Computed values

orthorhombic EuZnGeS4 [Fddd, orthorhombic] by HSE06+D3 -> calculated lowest direct bandgap 0.95 eV [experiment: EuZnGeS4 (orthorhombic, Fdd2): band gap = 2.26 eV (single crystal)]
cubic Sn2Ta2O7 [Fd-3m, cubic] by r²SCANh -> calculated lowest direct bandgap 2.40 eV
orthorhombic Zn2PN3 [Cmc2_1, orthorhombic], on the r2SCAN structure by r²SCANh -> calculated lowest direct bandgap 4.71 eV
rhombohedral silver tantalate [R3c, rhombohedral] by HSE06, corrected for spin-orbit coupling -> calculated lowest direct bandgap 3.49 eV
tetragonal Mn7SiO12 [I4_1/acd, tetragonal] by revPBE -> calculated lowest direct bandgap 0.21 eV
indium monoarsenide by HSE06 -> calculated lowest direct bandgap 0.35 eV [experiment: band gap = 0.36 eV]
trigonal SrBi2O6 [P-31m, trigonal] by B3LYP -> calculated lowest direct bandgap 3.05 eV
Pb5(PO4)3Cl [P63/m] by r²SCANh -> calculated lowest direct bandgap 4.78 eV
Cs2CdGe3Se8 [P212121] by r²SCANh -> calculated lowest direct bandgap 2.59 eV [experiment: band gap = 2.49 eV (orthorhombic)]
cubic cobalt triantimonide [Im-3, cubic], on the r2SCAN structure by LC-ωPBE -> calculated lowest direct bandgap 4.53 eV [experiment: band gap = 0.2 eV (skutterudite, approximate value)]
orthorhombic BaLa2In2Se7 [Pbam, orthorhombic], on the r2SCAN+rVV10 structure by r²SCANh -> calculated lowest direct bandgap 1.68 eV
trigonal Te [P3121], on the r2SCAN+rVV10 structure by G0W0 from r²SCAN -> calculated lowest direct bandgap 0.59 eV [experiment: band gap = 0.33 eV (298 K)]